Crystal; Symmetry; System; Theory; Remark; Result; experimental value
SnSi3; P3m1; (11-20) surface, 4.0 Å film, hydrogen-capped; DFT (r2SCAN); -; VBM depth below vacuum 5.7 eV; -
(11-20)-oriented In2NP surface; No. 156; 3.8 Å film; PBE+D3(BJ); -; VBM depth below vacuum 5.4 eV; -
AlGa5P3As3; No. 6; neutral missing arsenic atom (site 2 of 3), 24-atom cell; DFT-PBE; -; "computed widest DOS gap near the Fermi level EF 0.281 eV; computed occupied-unoccupied gap 0.000 eV"; -
beta-Ge3N4; No. 176; neutral missing germanium atom, 28-atom cell; DFT-PBE; -; "average outward displacement of the defect's nearest neighbors 0.024 Å; maximum host-atom displacement 0.358 Å"; -
W2MoGeSi5; Cm; (010) surface, 4.6 Å film; PET-OMAD-S (machine-learned potential); -; surface energy σ 2.1 J m-2; -
TiZrSr2O6; No. 225; -; DFT (r2SCAN); doubtful: the cell and its end members may not have kept one structure; mixing energy relative to SrTiO3 and SrZrO3 in the Pm-3m structure 0.567 meV per atom; -
ordered WS0.5Se1.5; No. 12; 2D slab, 2 layers; PBE+D3(BJ); -; energy of cleavage 0.6 J m-2; -
MgCd4Se5; I-4m2; -; DFT-PBEsol; -; "C13 45.50 GPa; C33 61.45 GPa; C44 22.23 GPa"; -
ordered Ga0.4Al0.6As; No. 8; -; PET-OMat-S (machine-learned potential); -; frequency of the lowest Γ-point optical mode (negative values denote imaginary frequencies) 44.42 cm-1; -
(110)-oriented rocksalt BaO surface; No. 225; 11.9 Å film; HSE06@PBE; -; electron affinity (EA) 1.0 eV; BaO (Fm-3m): electron affinity 0.6 eV (approximate, oxide cathode, photoemission and absorption thresholds)
Na4KCs3Se4; No. 215; -; DFT (r2SCAN); -; "mass density 3.051 g/cc; mean nearest-neighbour (NN) spacing 3.295 Å; lattice parameter a 7.721 Å; avg. distance from K to its 4 NNs 3.193 Å; avg. distance from Cs to its 4 NNs 3.396 Å"; -
Hf2ZrSe6; P-3m1; P substituting for Se (site 1 of 3), 1 in 24; DFT (LDA); doubtful; "total spin moment per cell 0.330 μ_B; maximum site-projected spin moment 0.024 μ_B"; -
(001)-oriented Na surface; No. 223; 10.8 Å film; DFT-PBE; -; work function Φ 2.6 eV; Na (phase not stated): work function 2.75 eV (polycrystal or average over low-index faces)
defect chalcopyrite Al2ZnSe4; -; -; DFT-PBEsol; -; V/N 24 Å³ per atom; volume 23.58 Å³/atom (diffraction)
orthorhombic CrB; -; copper-for-chromium substitution, 1 in 12; AM05; -; density of states N(E) averaged over approximately EF ± 0.4 eV 0.661 states/eV per atom; -
K4ZnP2; R-3m; Ga substituting for Zn, under +3% of biaxial strain in the (0001) plane (on the ordered crystal's own axes), 1 in 4; HSE03; doubtful; total spin moment per cell 1 μ_B; -
(001)-oriented FeSi-type SnRh surface; -; 7.7 Å film; PET-OMat-S (machine-learned potential); -; surface energy σ 0.9 J m-2; -
RuPdSi4; R-3m; -; DFT-PBE; -; V/N 16 Å³ per atom; -
Sn2AgIrHf2; No. 160; neutral hafnium self-interstitial, 24-atom cell, from the pure elements; BLYP; doubtful: it includes the strain energy of another functional's geometry; defect formation energy 3.8 eV; -
(11-20)-oriented CuPt-ordered GaAs0.5Sb0.5 surface; No. 160; 8.3 Å film; PET-OMat-S (machine-learned potential); -; surface energy σ 0.4 J m-2; -
Pd6Si2Ge; No. 174; -; LDA (VWN); -; density of states N(E) averaged over approximately EF ± 0.4 eV 0.224 states/eV per atom; -
LaCsS2; No. 166; neutral missing cesium atom, under +2% of biaxial strain in the (0001) plane (on the ordered crystal's own axes), 28-atom cell; DFT-PBEsol; -; "average outward displacement of the defect's nearest neighbors 0.071 Å; maximum host-atom displacement 0.105 Å"; -
(010)-oriented monoclinic HfO2 surface; No. 14; 7.7 Å film; DFT-PBE; -; VBM depth below vacuum 3.7 eV; -
ilmenite-type TiZnO3; -; neutral missing titanium atom, 40-atom cell; DFT-PBE; -; "total spin moment per cell 3.999 μ_B; maximum site-projected spin moment 0.454 μ_B"; -